Task: estimate the r2SCAN meta-GGA result for monoclinic Ba2LiCuAs2 in C2/m (1/1 superlattice).
Answer: mean atomic volume 30 Å^3/atom

Q: What does Stillinger-Weber (force field) give for monoclinic Zn2Hg4TeSSe4 in Cm (1/1 superlattice)?
A: The mean atomic volume is 27 Å^3/atom.

Task: estimate the PET-OMAD-S (machine-learned potential) result for tetragonal LaYCd6 in P4/mmm (3/3 superlattice).
Answer: mean atomic volume 23 Å^3/atom

Q: What does EAM (force field) give for rhombohedral Mg2PdCu3 in R-3m?
A: The mean atomic volume is 16 Å^3/atom.

Task: estimate the DFT (PBEsol) result for NbTaAl in P63/mmc.
Answer: mean atomic volume 17 Å^3/atom

Task: estimate the DFT (PBEsol) result for orthorhombic Mo4Rh2CoNi in Pmm2 (1/1 superlattice).
Answer: mean atomic volume 13 Å^3/atom

Q: What does DFT-LDA give for hexagonal SnZnTe2 in P63mc?
A: The mean atomic volume is 31 Å^3/atom.

Task: estimate the DFT (PBEsol) result for hexagonal BaSrAu2As2 in P-6m2 (2/2 superlattice).
Answer: mean atomic volume 26 Å^3/atom

Q: What does r²SCAN+D3(BJ) give for NbSeS in R3m (1 + 1 superlattice)?
A: The mean atomic volume is 21 Å^3/atom.

Task: estimate the HISS result for orthorhombic Ta2Zn3Pt3 in Pmm2 (1/1 superlattice).
Answer: mean atomic volume 15 Å^3/atom

Task: estimate the r2SCAN meta-GGA result for LaSO in Cmce.
Answer: mean atomic volume 19 Å^3/atom
In the lab, it shows a volume of 19.43 Å³/atom (diffraction).

Q: What does BEEF-vdW give for trigonal LaAgCdP2 in P3m1?
A: The mean atomic volume is 23 Å^3/atom.

Task: estimate the SevenNet-0 (machine-learned potential) result for tetragonal Bi2TaVO8 in I-4m2 (1/1 superlattice).
Answer: mean atomic volume 16 Å^3/atom

Task: estimate the r2SCAN meta-GGA result for TaNbCr4 in F-43m.
Answer: mean atomic volume 14 Å^3/atom

Q: What does MACE-MPA-0 (machine-learned potential) give for hexagonal GdCuSi in P63/mmc?
A: The mean atomic volume is 19 Å^3/atom.

Q: What does DFT-LDA give for cubic MgZnC in F-43m (1/1 superlattice)?
A: The mean atomic volume is 12 Å^3/atom.

Q: What does DFT-LDA give for tetragonal WGe2 in I4/mmm?
A: The mean atomic volume is 15 Å^3/atom.

Task: estimate the r2SCAN meta-GGA result for Nb2Mo5W5 in P2/c (2 + 2 superlattice).
Answer: mean atomic volume 16 Å^3/atom

Q: What does DFT (PBEsol) give for LiBaCaCuO4 in Pmmm (1 + 1 superlattice)?
A: The mean atomic volume is 13 Å^3/atom.

Q: What does optB88-vdW give for NiPtZn6 in P4/nmm (2 + 2 superlattice)?
A: The mean atomic volume is 13 Å^3/atom.

Task: estimate the r2SCAN meta-GGA result for rhombohedral Ni3C in R-3c.
Answer: mean atomic volume 10 Å^3/atom

Task: estimate the r2SCAN meta-GGA result for AlN.
Answer: mean atomic volume 10 Å^3/atom
Measurements on it find a volume of 10.43 Å³/atom (diffraction).

Task: estimate the DFT (PBEsol) result for LaPtGe2 in Cmcm.
Answer: mean atomic volume 21 Å^3/atom

Q: What does DFT (PBEsol) give for tetragonal LaFeGe3 in I4mm?
A: The mean atomic volume is 18 Å^3/atom.
When it is measured, the volume is 19.01 Å³/atom (295 K, diffraction).